Simulation summary

Formula, Symmetry, experiment, Functional, Result
Ca2Sb2O7, "Fd-3m, No. 227", "Ca2Sb2O7 (Imma): bulk modulus 154.6 GPa (295 K, high-pressure X-ray diffraction to 9.23 GPa)", r2SCAN, B0 164 GPa
V2SiS4, "Pnma, No. 62", -, r2SCAN+rVV10, mean atomic volume 18.2 Å³ per atom